DFT results

Within r²SCAN, a neutral Si vacancy in Si33C31 (P-43m) (Si-rich) is found to have a formation energy E_f of 0.79 eV. Sc₂WO₆ (C2/c) was studied in r²SCAN, where its net magnetic moment μ equals 0.00 μB per atom. Pt₇Zn (Fm3̄m) was studied in r²SCAN, where its mass per unit volume equals 19.75 g/cm3, its energy above the lowest-energy combination of other phases equals -10 meV per atom, its cohesive energy of the solid equals 5.36 eV per atom and its total density of states (TDOS) at EF equals 1.16 per eV per atom. Within r²SCAN, CsRb₅BaBi₄Zr₄O₁₈ (P2/m) is found to have a calculated electronic band gap of 2.69 eV. Tc₃Al₅B (Cmcm) was studied in r²SCAN, where its mass per unit volume equals 6.15 g/cm3, its energy above the lowest-energy combination of other phases equals 55 meV per atom, its cohesive energy of the solid equals 5.23 eV per atom and its total density of states (TDOS) at EF equals 0.44 per eV per atom. Within r²SCAN, KSc₄GeS₄ (R3̄m) is found to have a shear modulus of 46 GPa and a tensile modulus of 114 GPa. K₂Si₃O₇ (Cmc2₁) was studied in r²SCAN, where its mass per unit volume equals 2.33 g/cm3, its energy above the lowest-energy combination of other phases equals 33 meV per atom and its cohesive energy of the solid equals 5.75 eV per atom. Within r2SCAN+D4, Ga₉Sb₇Se₉ (R3) is found to have a formation energy of -0.45 eV per atom. Within an estimate of Ce³⁺'s light (PBEsol ΔSCF and a learned potential's force constants), Cs₃Rb₃Sr₄Nb₂O₁₂ (C2/m) is found to have an estimated Stokes shift for trivalent cerium of 0.46 eV and an est. emission FWHM per band (Ce³⁺ doublet, 300 K) of 285 meV. Within r2SCAN, against HSE06's band edges, interstitial H in Cu2MgGeSe4 (I-4) is found to have an E_f(H_i⁺, EF = E_VBM) of 1.00 eV. CsSc₃O₅ (Pnma) was studied in r²SCAN, where its shear modulus equals 49 GPa and its tensile modulus equals 126 GPa. LiCoGa₂ (Fm3̄m) was studied in r2SCAN+rVV10 (remark: the magnetic order is undecided), where its highest magnetic moment on any atom equals 0.50 Bohr magnetons, its magnetisation μ0M equals 0.00 T, its absolute spin polarisation at the Fermi level equals 0.00 % and its FM stabilisation energy against the most favourable competing order equals -3 meV per magnetic atom.